Simulation summary

1. CuCo5MoTa [P4/mmm]: DFT-PBEsol atomic volume 11.5 A^3/atom
2. Fe6GdGe6 [Cmcm]: PBE+U atomic volume 14.3 A^3/atom
3. TiZr2HfN4 [Pmm2]: DFT-PBEsol atomic volume 11.1 A^3/atom
4. Sn3Zn3TaZr2Mg3 [P-1], P-1 ordered phase, 56% dissimilar pairs: PET-OMAD-S (machine-learned potential) atomic volume 18.6 A^3/atom
5. MoNb2O6 [P-31m], P-31m ordered phase, 67% dissimilar pairs: DFT-r2SCAN atomic volume 11.3 A^3/atom
6. C49 HfGe2, uniaxially strained by +2% along [001]: CHGNet 0.3.0 (machine-learned potential) atomic volume 18.3 A^3/atom [observed: unstrained HfGe2 (Cmcm): volume = 18.03 Å³/atom (diffraction)]
7. PdPtFe6 [Fm-3m], uniaxially strained by +0.5% along [001]: MACE-MPA-0 (machine-learned potential) atomic volume 13.0 A^3/atom
8. In3AgAu3Sb2 [C2221]: DFT-HSE06 atomic volume 24.1 A^3/atom
9. Sn4CoFe4 [I4/m]: DFT-r2SCAN atomic volume 18.5 A^3/atom
10. ZnFe2RuC [P4/mmm], at 5 gigapascals: DFT-r2SCAN atomic volume 11.4 A^3/atom
11. Ba2Au3Pb4As [P-4m2]: vdW-DF-cx atomic volume 28.2 A^3/atom
12. C10H12N2O8S2 [P-1], biaxially strained by +2% in the (001) plane: r²SCAN+D3(BJ) atomic volume 10.3 A^3/atom [observed: unstrained C10H12N2O8S2 (P-1): volume = 10.53 Å³/atom (diffraction)]
13. Cd2Pb3S5 [C2/m]: DFT-r2SCAN atomic volume 24.2 A^3/atom
14. Ag2TiBr6 [R-3]: r²SCAN+rVV10 atomic volume 26.7 A^3/atom
15. Y5O7 [C2/m]: DFT-PBEsol atomic volume 13.4 A^3/atom
16. CSe2 [P42/mnm]: DFT (LDA) atomic volume 25.9 A^3/atom
17. In6ScCa [P4/mmm]: DFT-PBEsol atomic volume 23.4 A^3/atom
18. ZnInSiN3 [Cc]: DFT-PBEsol atomic volume 11.8 A^3/atom
19. Ta2TiSi2 [P4/mbm]: r²SCAN-L atomic volume 15.4 A^3/atom
20. SnIn7Pt4Rh2 [Pm]: DFT-PBEsol atomic volume 20.5 A^3/atom
21. RuIn3 [P42/mnm], +0.75% biaxial strain in the (110) plane: PET-MAD-S 1.6+D3(BJ) (machine-learned potential) atomic volume 22.2 A^3/atom
22. MnBr2 [C2/m]: DFT (LDA) atomic volume 24.4 A^3/atom
23. Nb4Ti [C2/m], uniaxially strained by +0.8% along [100]: DFT-r2SCAN atomic volume 17.9 A^3/atom
24. Ir2LaGeSi [I4mm]: AM05 atomic volume 17.7 A^3/atom
25. Y2OS2 [P21/c]: SevenNet-0 (machine-learned potential) atomic volume 19.6 A^3/atom [observed: volume = 19.20 Å³/atom (293 K, diffraction)]
26. Ti2PtNiSi2 [R3m], +1.2% uniaxial strain along [11-20]: LAK atomic volume 16.0 A^3/atom
27. AlPt7 [Fm-3m], at 4 gigapascals: DFT-HSE06 atomic volume 14.7 A^3/atom
28. PbMnSb2O8 [Cmmm]: SevenNet-l3i5 (machine-learned potential) atomic volume 13.0 A^3/atom
29. Li3Ni12Co [P4/mmm]: PET-OMat-S (machine-learned potential) atomic volume 10.7 A^3/atom
30. C3H9ISn [P21/m], at 1.5 gigapascals: rVV10 atomic volume 11.6 A^3/atom
31. Fe3MnSi4 [R3], biaxially strained by -1.6% in the (0001) plane: DFT-PBEsol atomic volume 10.7 A^3/atom
32. AuRb2I3Br2 [P-1]: DFT-PBEsol atomic volume 39.7 A^3/atom